B1 common salt (8 GPa) was studied in DFT (PBEsol), where its volume per atom equals 18.1 Å^3/atom. In experiments on NaCl (Fm-3m) at ambient pressure, the volume is 22.42 Å³/atom (295 K, diffraction).
Within DFT (PBEsol), CdS2Zn [P-4m2] is found to have a volume per atom of 21.7 Å^3/atom.
NaSe2Y [R-3m] (-2.4% isotropic strain within the (0001) plane) was studied in DFT (PBEsol), where its volume per atom equals 24.2 Å^3/atom.
hexagonal lanthanum oxysulphide (4 GPa) was studied in DFT (PBEsol), where its volume per atom equals 18.6 Å^3/atom. When La2O2S (P-3m1) at ambient pressure is measured, the volume is 19.70 Å³/atom (diffraction).